1. orthorhombic dicalcium silicide: HSE06 ΔHf -0.48 eV per atom; vs experiment: formation enthalpy -168 kJ/mol (powder, 298 K, Knudsen effusion mass spectrometry and microbalance)
2. rhombohedral BiAlO3 [R3c]: HSE06 electronic part of the relative permittivity (εel) 5.10, lowest Γ-point optical vibrational wavenumber 69 cm^-1, highest zone-centre phonon wavenumber with the longitudinal-optical (LO) correction 755 cm^-1
3. monoclinic H3 Na1 Se2 [Cc]: rev-vdW-DF2 crystallographic density Dx 2.63 g cm⁻³
4. rhombohedral LaScN2 (lanthanum scandium nitride) [R-3m]: r²SCAN+rVV10 magnetization M 0.00 μB per atom
5. CrB-type zirconium monosilicide: r2SCAN crystallographic density Dx 5.62 g cm⁻³, signed distance to the hull of all other phases (positive above) -103 meV/atom, atomisation energy per atom 6.15 eV per atom, N(EF) 0.24 per eV per atom; vs experiment: ZrSi (phase not stated): density 5.56 g/cm³ (X-ray)
6. orthorhombic BaYAgTe3 (barium yttrium silver telluride) [Cmcm]: HSE06+D3 calculated band gap 1.20 eV
7. orthorhombic LuCoC2 (lutetium cobalt carbide) [Amm2]: r2SCAN shear modulus μ 108 GPa, Young's modulus 272 GPa
8. tetragonal NaLi2As (sodium lithium arsenide) [I-4m2]: r2SCAN magnetization M 0.00 μB per atom
9. rock-salt thorium monophosphide: PBEsol phonon-limited resistivity along the most conductive direction at room temperature 11.82 μΩ cm, electrical resistivity anisotropy ratio (max/min) 1.00, electron-phonon resistivity at 77 K in the Ziman approximation 1.84 μΩ cm, temperature coefficient of resistivity (TCR) due to electron-phonon scattering at room temperature 0.37 % per K, electron momentum relaxation time at room temperature (Drude model) 13.3 fs, Drude plasma frequency ωp from PBEsol 5.57 eV
10. CsSb3Te2 [Cm]: r2SCAN crystallographic density Dx 5.51 g cm⁻³, signed distance to the hull of all other phases (positive above) 86 meV/atom, atomisation energy per atom 2.49 eV per atom
11. C-type erbium pyrosilicate: PBEsol, Reuss's bound at 300 K BR (300 K, PBEsol) 147 GPa
12. tetragonal BiThN (bismuth thorium nitride) [P4/nmm], wavelength: 1064, thickness: 10: r²SCAN, from the optical spectrum plasma frequency of the conduction electrons 4.95 eV
13. hexagonal BiNbS2 (bismuth niobium sulfide) [P-6m2]: r²SCAN+rVV10 min. plasma freq. over all directions 1.49 eV, highest Drude plasma frequency along any direction 6.34 eV, rms group velocity of electrons at the Fermi energy 12.31 10⁵ m/s, bulk resistivity times mean free path, ρ0λ 23.3 10⁻¹⁶ Ω m², product of bulk resistivity and mean free path along the most favourable axis 16.4 10⁻¹⁶ Ω m², resistivity–mean free path product along the least favorable axis 140.5 10⁻¹⁶ Ω m²
14. monoclinic YHfTaO6 (yttrium hafnium tantalum oxide) [C2/c]: a calculation of effective masses (r²SCAN on HSE06's structure, without spin-orbit coupling) hole effective mass in the lightest direction 0.55 m_e, splitting between the top two valence bands at the VBM 0.42 eV, minimum CB to CB+1 separation ΔE_min around the CBM 0.42 eV, minimum splitting between the top two valence bands near the VBM 0.28 eV, energy separation between the CBM and the opposite-spin conduction band edge 0.00 eV, absolute VBM offset between spin channels 0.00 eV
15. YBi(BO3)2 [R32]: HSE06 calculated band gap 5.14 eV
16. 3R-silver nickel oxide: PBE ΔHf -0.58 eV per atom
17. orthorhombic cobalt ditelluride: r2SCAN calculated band gap 0.00 eV; vs experiment: band gap 0 eV (a metal, no gap)
18. orthorhombic At1 Bi1 O1 [Pnma]: r²SCAN+rVV10, averaged at 300 K average hole effective mass 0.62 m_e
19. tetragonal KNb3O7 (potassium niobium oxide) [I-4m2]: PBEsol ΔHf -2.59 eV per atom
20. CuCrF4 [Cmmm]: r²SCAN+U ΔHf -2.35 eV per atom
21. CaAl2 [Imma]: r2SCAN ΔHf -0.33 eV per atom; vs experiment: CaAl2 (Fd-3m): formation enthalpy -100 kJ/mol
22. orthorhombic CaLuNi2Ge4 (calcium lutetium nickel germanide) [Amm2]: r²SCAN, for the best-conducting or the mean polarisation lowest plasmon resonance energy (max-conductivity or avg. polarization) 16.17 eV
23. trigonal CsGaF3 (cesium gallium fluoride) [P-3m1]: r2SCAN (remark: with a line 86% as strong at 293 cm⁻¹) frequency of the most intense Raman mode in the 120–400 cm⁻¹ range 141 cm^-1
24. LaSn [Cmcm]: r2SCAN phonon-limited resistivity at room temperature along the most conductive direction (r2SCAN) 31.82 μΩ cm